DFT results

formula, space group, system, functional, V/N [Å3/atom], experimental value
molybdenum diphosphide, "C2/m, #12", at 9 GPa, LDA, 13.6, -
ZnPtSi, "F-43m, #216", -, r²SCAN+rVV10, 16.1, -
W4ZrSc, "F-43m, #216", ε_biax = -1.5% in the (111) plane, r²SCAN+SOC, 18.1, -
Cd5Mg2STe6, "R3m, #160", ε_biax = +1.2% in the (0001) plane, r²SCAN, 33.7, -
AlGa4N2As3, "R3m, #160", -, PET-OMat-S (machine-learned potential), 18.4, -
NiS2, Pnnm, -, PET-OMat-S (machine-learned potential), 15.1, NiS2 (Pa-3): volume 15.33 Å³/atom (diffraction)
SrTa2S5O, Cm, -, r²SCAN+rVV10, 21.9, -
SnSrK2Te4, "I-42m, #121", +1.5% [100] uniaxial strain, SevenNet-0+D3(BJ) (machine-learned potential), 34.2, -
Ta3Nb3As3Sb2P, C2, -1.5% biaxial strain in the (001) plane, r²SCANh, 17.9, -
Pd2In2AuSb, "R-3m, #166", -, PBEsol, 20.0, -
anatase-type zirconia, -, -, HSE06, 14.3, ZrO2 (P21/c): volume 11.88 Å³/atom (diffraction)
Mo2TiWC4, "Pmm2, #25", -, SevenNet-0 (machine-learned potential), 10.5, -